[r²SCAN] Mn2Fe3 (C2/c): ΔEf = 0.17 eV/atom
[r²SCAN] Tb3CuSnS7 (P63, hexagonal): mean atomic volume = 21.4 Å3/atom
[HSE] ordered Ge0.125Si0.875 (P-43m, cubic): theoretical minimum direct band gap = 0.96 eV
[r²SCAN+rVV10] Ga2AlAsS3 (Cm, monoclinic), (001) face: specific surface energy = 0.72 J/m^2
[r²SCAN+rVV10] AgCdAlTe3 (Cc, monoclinic): modulus of rigidity = 15 GPa, Young's modulus = 42 GPa
[GW (G₀W₀@HSE06)] DyWB4 (Pbam, orthorhombic) (remark: 4f levels left out): theoretical band gap = 0.43 eV
[r²SCAN] MnNi3Ga (C2/c, monoclinic), (001) face: E_vac − EF = 4.77 eV
[r²SCAN+rVV10] Ba2CdS3 (Pnma): mean atomic volume = 27.9 Å3/atom; vs lab value: volume 27.77 Å³/atom (diffraction)
[r²SCAN+rVV10] rhombohedral Sb2Se3 (R-3m): ρ = 5.87 g/cm3, signed distance to the hull of all other phases (positive above) = 17 meV/atom, E_coh = 3.01 eV/atom; vs lab value: Sb2Se3 (Pnma): cohesive energy 2.82 eV per atom (heats of formation); Sb2Se3 (orthorhombic, Pnma): density 5.84 g/cm³
[r²SCAN+rVV10] CaB2C6 (P6/mmm, hexagonal): ΔEf = -0.21 eV/atom
[AMSET (on r²SCAN's bands)] LaZnPO (P4/nmm, tetragonal): electron mobility in the cell = 120.2 cm²/Vs, hole drift mobility in the PV cell = 33.7 cm²/Vs
[r²SCAN] Sm2FeGe4 (Amm2, orthorhombic) (remark: 4f moments left out): total magnetic moment per atom = 0.00 Bohr magnetons per atom
[r²SCAN] Fe3Rh (P4/mmm, tetragonal), (201) face: E_vac − EF = 4.02 eV
[r²SCAN] Mn2Sn3O8 (P63mc): ρ = 5.96 g/cm3, signed distance to the hull of all other phases (positive above) = 76 meV/atom, E_coh = 4.82 eV/atom
[the RPA on the spins' coupling (on r²SCAN+U's orbitals)] V4O5F7 (P1, triclinic) (remark: too small to rank the orders): RPA energy gain of ferromagnetic over antiparallel alignment = -2 meV per magnetic atom
[HSE] SrLa2Y2O7 (Cmc21, orthorhombic): mean atomic volume = 16.1 Å3/atom
[r²SCAN] Bi3Ru3O11 (Pn-3, cubic), (100) face (remark: perhaps lowered by a distortion): specific surface energy = 0.90 J/m^2
[r²SCAN] YCuAl (P-62m, hexagonal): ρ = 5.22 g/cm3, signed distance to the hull of all other phases (positive above) = -49 meV/atom, E_coh = 4.36 eV/atom, N(EF) = 0.60 per eV per atom
[the RPA on formation and cohesion (on r²SCAN's orbitals)] Sc2IrIn8 (P4/mmm): RPA atomization energy per atom = 3.50 eV/atom
[r²SCAN] BaSr2MgSi2O8 (P-3m1, trigonal), (01-11) face: IP = 3.85 eV
[r²SCAN+DMFT at 600 K with a fixed double counting, paramagnetic] beta-iron monoboride (Pnma, orthorhombic): band gap of the paramagnetic state from DMFT = 0.0 eV; vs lab value: band gap 0 eV (a metal, no gap)
[r²SCAN+rVV10] Cs2ZnTe (Fm-3m, cubic): bulk elastic modulus = 14 GPa
[the relaxation of a second structure type (r²SCAN)] NiRhAs (P4/nmm): DFT energy gap shift ΔEg on adopting the C1_b (half-Heusler) structure = 0.00 eV, volume change on transformation to the half-Heusler structure = 10.1 %
[r²SCAN] L21 Co2ZrSn, (331) face: specific surface energy = 2.16 J/m^2
[r²SCAN] PdAu (R-3m, rhombohedral): ρ = 15.56 g/cm3, signed distance to the hull of all other phases (positive above) = 37 meV/atom, E_coh = 3.84 eV/atom, N(EF) = 0.57 per eV per atom
[r²SCAN] Hf3Te4 (P63/m, hexagonal): ρ = 8.48 g/cm3, signed distance to the hull of all other phases (positive above) = 13 meV/atom, E_coh = 4.90 eV/atom, N(EF) = 0.32 per eV per atom
[r²SCAN] Fe2NiB (Pnma, orthorhombic): ρ = 7.70 g/cm3, signed distance to the hull of all other phases (positive above) = 72 meV/atom, E_coh = 5.19 eV/atom, N(EF) = 0.50 per eV per atom
[AFQMC on cohesion (with the RPA's size correction)] Sn3S4 (C2/m, monoclinic): AFQMC atomization energy per atom = 3.677 eV/atom, fraction of the cohesive energy due to electron correlation = 52 %
[r²SCAN] eta-Ti4Cu2O: modulus of rigidity = 88 GPa, Young's modulus = 224 GPa
[DD-RSH-CAM with spin-orbit coupling] ZnAlAsSe (R3m, rhombohedral): theoretical band gap = 2.73 eV
[r²SCAN] SnV2O7 (Pa-3, cubic): mean atomic volume = 16.9 Å3/atom
[r²SCAN] Na2PdH4 (I4/mmm, tetragonal): total magnetic moment per atom = 0.00 Bohr magnetons per atom